When BaPbHf2O6 (space group P4/mmm) is calculated with DFT (PBE), the volume is 15 Å³/atom.

When Cr3Fe3Sn2 (space group P-6m2) (+2% uniaxial strain along [0001]) is calculated with DFT (PBE), the volume is 14 Å³/atom.

When InGaAlP3 (space group P3m1) (P3m1 order with 0% unlike pairs) is calculated with DFT (PBE), the volume is 23 Å³/atom.

When WCrGe2Si2 (space group Amm2) (-1% biaxial strain in the (100) plane) is calculated with DFT (PBE), the volume is 14 Å³/atom.

When MgZnPI (space group P3m1) is calculated with PET-OMat-S (machine-learned potential), the volume is 29 Å³/atom.

We ran DFT (PBEsol) on CaMg2As2 (space group P-3m1) and found that its volume is 23 Å³/atom. Experimentally, CaMg2As2 (P-3m1) has a volume of 23.26 Å³/atom (diffraction).

When InScO3 (space group R-3) is calculated with DFT (PBEsol), the volume is 12 Å³/atom.

We ran DFT (PBEsol) on Cu4BiAs3S4 (space group Pm) (+0.8% biaxial strain in the (001) plane) and found that its volume is 20 Å³/atom.

We ran PET-OMAD-S (machine-learned potential) on BiNiO3 (space group R3c) (-1% biaxial strain in the (0001) plane) and found that its volume is 11 Å³/atom.

When Na2NiCl4 (space group I41/amd) (+4.5% biaxial strain in the (001) plane) is calculated with DFT (PBEsol), the volume is 23 Å³/atom.

We ran MEAM (force field) on MnFeNi6 (space group Fm-3m) (-2.25% biaxial strain in the (001) plane) and found that its volume is 11 Å³/atom.

When Li2PdH4 (space group I4/mmm) (-1.5% biaxial strain in the (001) plane) is calculated with DFT (PBEsol), the volume is 9 Å³/atom.

We ran DFT-LDA on L12 Pd3Au and found that its volume is 15 Å³/atom.

When M'-yttrium orthotantalate (space group P2/c) (at 2.5 GPa) is calculated with DFT (PBE), the volume is 12 Å³/atom. As measured, YTaO4 (P2/c) at ambient pressure has a volume of 12.25 Å³/atom (diffraction).

We ran DFT (PBEsol) on β-tin germanium (space group I41/amd) and found that its volume is 18 Å³/atom. Measurements on Ge (Fd-3m) find a volume of 22.64 Å³/atom (298 K, diffraction).

When PtPdMn2 (space group P4mm) is calculated with DFT (PBE) (remark: not the ground state; doubtful), the volume is 14 Å³/atom.

When CdAlInTe4 (space group I-4) (at 3 GPa) is calculated with DFT (PBEsol), the volume is 30 Å³/atom.

We ran DFT-LDA on Cd3Br4Cl2 (space group P-1) and found that its volume is 26 Å³/atom.

When WSMoO9 (space group P2/m) is calculated with PET-OMat-S (machine-learned potential), the volume is 14 Å³/atom.

We ran DFT-LDA on NaTaO3 (sodium metatantalate) (space group R3c) and found that its volume is 12 Å³/atom. When NaTaO3 (Pnma) is measured, the volume is 12.54 Å³/atom (diffraction).

When MoCu5 (space group P6322) is calculated with r2SCAN meta-GGA, the volume is 12 Å³/atom.

We ran DFT (PBEsol) on Sr2PbHfO6 (space group Fm-3m) and found that its volume is 14 Å³/atom.

We ran DFT (PBE) on cristobalite-type boron orthophosphate (-1% biaxial strain in the (001) plane) and found that its volume is 11 Å³/atom. Experiment gives unstrained BPO4 (I-4) a volume of 10.38 Å³/atom (diffraction).

When Cs2S3 (dicesium trisulfide) (space group Cmc21) is calculated with r2SCAN meta-GGA, the volume is 35 Å³/atom. Experiment gives Cs2S3 (Cmc21) a volume of 34.21 Å³/atom (diffraction).

When YSc2AlN4 (space group I-4m2) is calculated with DFT (PBEsol), the volume is 11 Å³/atom.

When TiNb2CN2 (space group P3m1) (+2.4% uniaxial strain along [11-20]) is calculated with DFT (PBEsol), the volume is 10 Å³/atom.

We ran DFT (PBEsol) on Sn2GeSiO8 (space group P2/m) (+3% biaxial strain in the (001) plane) and found that its volume is 11 Å³/atom.

We ran DFT-LDA on delafossite PdCoO2 (-1% biaxial strain in the (0001) plane) and found that its volume is 10 Å³/atom.

We ran PET-MAD-S 1.6 (machine-learned potential) on TlBiSeTe (space group R3m) and found that its volume is 33 Å³/atom.

When PdSi (palladium monosilicide) (space group Pmmn) (at 1.5 GPa) is calculated with DFT (PBEsol), the volume is 14 Å³/atom. Measurements on PdSi (Pnma) at ambient pressure find a volume of 14.51 Å³/atom (diffraction).

We ran PET-MAD-S 1.6 (machine-learned potential) on InGaS2 (space group Pmn21) (remark: doubtful: it relaxed to a cell whose proportions differ from the given one's by over 8%) and found that its volume is 23 Å³/atom.

We ran PET-OMAD-S (machine-learned potential) on beta′-MgAg and found that its volume is 18 Å³/atom. When MgAg (Pm-3m) is measured, the volume is 18.16 Å³/atom (diffraction).